Simulation summary

[r2SCAN+rVV10] CsBiO2 [C2/c]: pressure derivative of the average refractive index (dn/dP) = 34.33 10⁻³ per GPa, largest stress-optical coefficient = 40.59 per TPa, highest AO figure of merit for longitudinal acoustic waves = 68.93 10⁻¹⁵ s³/kg, max. Brillouin FOM (n⁷p²/ρv) = 456 10⁻⁹ m² s/kg
[r2SCAN+rVV10] SbBO3 [P21]: ε(0) = 17.8
[r2SCAN] cubic PdBe5 [F-43m]: signed spin polarisation of the current (majority +, minority −) = 0.0 %, lowest Drude plasma frequency in any crystal direction = 3.29 eV, maximum plasma frequency over all directions = 3.29 eV, bulk resistivity times mean free path, ρ0λ = 24.2 10⁻¹⁶ Ω m², ρλ along the best axis = 24.2 10⁻¹⁶ Ω m², (ρλ)_max (worst axis) = 24.2 10⁻¹⁶ Ω m²
[r2SCAN+rVV10] orthorhombic Ag3TeI [Pmmn]: heat of formation = -0.15 eV per atom
[r2SCAN+rVV10] AlSeF [P-6m2]: density = 3.71 g/cm³, ΔE vs. competing phases = 303 meV/atom, cohesive energy per atom = 4.43 eV per atom
[PET-OMAD, harmonic, on a structure that the potential relaxed and DFT didn't] SrTlPbH [P3m1], element: Sr: wavenumber of the lowest-lying q = 0 optical phonon computed with an ML potential (negative for an unstable mode) = 80 cm^-1, highest Γ-point phonon frequency without LO-TO splitting (machine-learning potential) = 878 cm^-1, minimum phonon frequency over cell-doubling q-points with a machine-learned interatomic potential (negative values denote imaginary frequencies) = -17 cm^-1, largest imaginary phonon frequency from a machine-learning potential (given as negative, 0 if none) = -17 cm^-1, maximum phonon frequency (machine-learning potential) = 1001 cm^-1
[r2SCAN] MoAl5 [C2/m]: volume per atom = 15.4 Å³/atom; vs lab value: MoAl5 (R-3c): volume = 15.47 Å³/atom (diffraction)
[HSE06] trigonal TlLaTeO6 [P312]: calculated VBM–CBM gap = 3.72 eV
[PBEsol, for the best-conducting or the mean polarisation] RbPt2B2 [C2/m], wavelength: 633, thickness: 10: lowest plasmon energy (best-conducting or mean polarization) = 1.34 eV, photon energy at which the interband ε2 reaches 1 for the best-conducting or the mean polarization = 2.47 eV
[PET-OMAD, anharmonic (SCPH) (on a structure that the potential relaxed and DFT didn't)] AgSn3SbTe5 [R3m], temperature: 300: lowest static mode wavenumber in the superlattice at 300 K from SCPH using a machine-learned force field = 14 cm^-1, lowest static phonon frequency among unit-cell-doubling modes at 300 K from SCPH using a machine-learning interatomic potential = 14 cm^-1, static SCPH frequency of the lowest zone-center optical mode (when polar) at 300 K using an MLIP = 34 cm^-1, anharmonicity metric σA (MLFF-based SCPH, T = 300 K) = 0.35, MLIP-based SCPH lattice vibrational free energy at 300 K = -77.4 meV/atom, lowest temperature of dynamical stability from SCPH with an MLIP = 0.0 K
[r2SCAN] orthorhombic GeF2 [P212121]: density = 3.75 g/cm³, ΔE vs. competing phases = 12 meV/atom, cohesive energy per atom = 4.05 eV per atom; vs lab value: density = 3.64 g/cm³ (orthorhombic, 298 K), cohesive energy = 4.19 eV per atom (heats of formation)
[r2SCAN+D4] wurtsalt ZnZrN2: density = 6.29 g/cm³, ΔE vs. competing phases = -54 meV/atom